r²SCAN predicts that AlC2P (P-4m2) (temperature: 300, grain: 20) has a lattice thermal conductivity along the c axis at 300 K (BTE, r2SCAN) of 241.96 W/(m·K). r²SCAN+rVV10 gives Be2PoTe (R3m) (temperature: 300) a lattice thermal conductivity along the c axis at 300 K (BTE, r2SCAN) of 33.38 W/(m·K). r²SCAN predicts that BeWO(PO4)2 (P2/c) (temperature: 300) has a lattice thermal conductivity along the c axis at 300 K (BTE, r2SCAN) of 10.67 W/(m·K). r²SCAN predicts that AlAuZr (F-43m) (temperature: 300) has a lattice thermal conductivity along the c axis at 300 K (BTE, r2SCAN) of 19.68 W/(m·K). r²SCAN+rVV10 predicts that Ga2BeGeN4 (I-42m) (temperature: 300) has a lattice thermal conductivity along the c axis at 300 K (BTE, r2SCAN) of 88.38 W/(m·K) and a κL enhancement of the isotopically pure crystal over natural abundance at 300 K in r2SCAN with van der Waals interactions of 15.5 %. r²SCAN+rVV10 predicts that Al2GeTe (I-42d) (temperature: 300) has a lattice thermal conductivity along the c axis at 300 K (BTE, r2SCAN) of 21.48 W/(m·K). r²SCAN+rVV10 gives ThSrAsP (R3m) (temperature: 300, grain: 50) a lattice thermal conductivity along the c axis at 300 K (BTE, r2SCAN) of 5.53 W/(m·K) and a κL/κL,bulk for 50 nm grains at 300 K (r2SCAN+vdW) of 50 %. r²SCAN+rVV10 gives ScBiS3 (P2_1/m) (temperature: 300) a lattice thermal conductivity along the c axis at 300 K (BTE, r2SCAN) of 1.47 W/(m·K). r²SCAN gives GaZnPS (R3m) (temperature: 300, grain: 20) a lattice thermal conductivity along the c axis at 300 K (BTE, r2SCAN) of 20.31 W/(m·K). r²SCAN gives Sc6NiMgO12 (R-3) (temperature: 300) a lattice thermal conductivity along the c axis at 300 K (BTE, r2SCAN) of 18.16 W/(m·K). r²SCAN gives ZnSi2PN5 (Cm) (temperature: 300, grain: 20) a lattice thermal conductivity along the c axis at 300 K (BTE, r2SCAN) of 40.26 W/(m·K). r²SCAN gives WAl2O6 (P4_2/mnm) (temperature: 300) a lattice thermal conductivity along the c axis at 300 K (BTE, r2SCAN) of 12.94 W/(m·K). r²SCAN+rVV10 predicts that SnAs2 (Pbam) (temperature: 300) has a lattice thermal conductivity along the c axis at 300 K (BTE, r2SCAN) of 16.71 W/(m·K). r²SCAN gives GaAlB2O6 (R-3) (temperature: 300, grain: 20) a lattice thermal conductivity along the c axis at 300 K (BTE, r2SCAN) of 19.62 W/(m·K). r²SCAN gives phenakite-type Be2GeO4 (temperature: 300) a lattice thermal conductivity along the c axis at 300 K (BTE, r2SCAN) of 42.88 W/(m·K) and a κ_lat/α_linear (r2SCAN, 300 K) of 11.02 MW/m. r²SCAN gives CsAsOF2 (P2_12_12_1) (temperature: 300) a lattice thermal conductivity along the c axis at 300 K (BTE, r2SCAN) of 0.89 W/(m·K). r²SCAN predicts that ZnMgO2 (Pmc2_1) (temperature: 300) has a lattice thermal conductivity along the c axis at 300 K (BTE, r2SCAN) of 32.62 W/(m·K). r²SCAN+rVV10 gives NiGeS (P213) (temperature: 300) a lattice thermal conductivity along the c axis at 300 K (BTE, r2SCAN) of 18.76 W/(m·K). r²SCAN+rVV10 predicts that InGaP2 (Pmc21) (temperature: 300) has a lattice thermal conductivity along the c axis at 300 K (BTE, r2SCAN) of 47.27 W/(m·K). r²SCAN predicts that Th3P4 (I-43d) (temperature: 300) has a lattice thermal conductivity along the c axis at 300 K (BTE, r2SCAN) of 4.41 W/(m·K). In the lab, AlSb (F-43m) shows a thermal conductivity of 56 W/(m K) (300 K). r²SCAN predicts that zinc-blende AlSb (temperature: 300) has a lattice thermal conductivity along the c axis at 300 K (BTE, r2SCAN) of 61.50 W/(m·K). r²SCAN gives SnPt3O8 (P2/m) (temperature: 300) a lattice thermal conductivity along the c axis at 300 K (BTE, r2SCAN) of 36.44 W/(m·K). r²SCAN predicts that Be2CuBS4 (I-42m) (temperature: 300) has a lattice thermal conductivity along the c axis at 300 K (BTE, r2SCAN) of 22.55 W/(m·K). r²SCAN gives AlS (P2/m) (temperature: 300) a lattice thermal conductivity along the c axis at 300 K (BTE, r2SCAN) of 1.56 W/(m·K). r²SCAN+rVV10 predicts that CdHg2K2S4 (Pbcn) (temperature: 300) has a lattice thermal conductivity along the c axis at 300 K (BTE, r2SCAN) of 0.66 W/(m·K). r²SCAN predicts that beta-NaFeO2-type ZnGeN2 (temperature: 300) has a lattice thermal conductivity along the c axis at 300 K (BTE, r2SCAN) of 66.59 W/(m·K). r²SCAN predicts that Ga2MgGeN4 (Pmn2_1) (temperature: 300) has a lattice thermal conductivity along the c axis at 300 K (BTE, r2SCAN) of 96.45 W/(m·K). r²SCAN gives Sn12Ga4K4Ge7 (P-43n) (temperature: 300) a lattice thermal conductivity along the c axis at 300 K (BTE, r2SCAN) of 1.14 W/(m·K). r²SCAN predicts that AlK5O4 (P2_1/c) (temperature: 300) has a lattice thermal conductivity along the c axis at 300 K (BTE, r2SCAN) of 1.06 W/(m·K). r²SCAN predicts that Pt3SeS2 (P42/mmc) (temperature: 300) has a lattice thermal conductivity along the c axis at 300 K (BTE, r2SCAN) of 32.64 W/(m·K). r²SCAN gives La2Si2As2P3H (P2_1) (temperature: 300) a lattice thermal conductivity along the c axis at 300 K (BTE, r2SCAN) of 2.33 W/(m·K). r²SCAN gives SnInAuTe4 (I-4) (temperature: 300) a lattice thermal conductivity along the c axis at 300 K (BTE, r2SCAN) of 0.70 W/(m·K).